DFT results

| Crystal | Symmetry | Theory | Remark | V/N [Å^3/atom] | experiment |
|---|---|---|---|---|---|
| TiP | No. 194 | rev-vdW-DF2 | - | 15.4 | - |
| Ti4O7 | P-1 | rev-vdW-DF2 | open d shells are described poorly without a U | 10.6 | volume 10.60 Å³/atom (diffraction) |